{"formula": "D022 VPt3", "sg": "I4/mmm", "xc": "optB88-vdW", "local spin moment on V [μB]": 0.91, "local spin moment on Pt [μB]": 0.05, "experiment": "VPt3 (phase not stated): ordered moment 1 μB (for V, 1.7 K, atomically ordered)"}
{"formula": "VAu2", "sg": "Cmcm", "xc": "LDA", "local spin moment on V [μB]": 0.73}
{"formula": "vanadyl molybdate (VMoO5)", "sg": "P4/n", "xc": "r²SCAN", "local spin moment on V [μB]": 0.61, "experiment": "ordered moment 0.41 μB (for V, 2 K, neutron powder diffraction)"}
{"formula": "pentavanadium trisilicide (V5Si3)", "sg": "I4/mcm", "xc": "revTPSS", "local spin moment on V [μB]": 0.00}
{"formula": "Ru2 Si1 V1", "sg": "Fm-3m", "xc": "SCAN", "local spin moment on V [μB]": 0.90}
{"formula": "vanadium trichloride (VCl3)", "sg": "R-3", "xc": "revPBE", "remark": "it relaxed far from the starting structure", "local spin moment on V [μB]": 1.79}
{"formula": "1T-vanadium(IV) selenide", "xc": "HSE06+D3", "local spin moment on V [μB]": 1.35}
{"formula": "I5 La1 O16 V1", "sg": "P21/c", "xc": "HSE06+D3", "local spin moment on V [μB]": 0.71}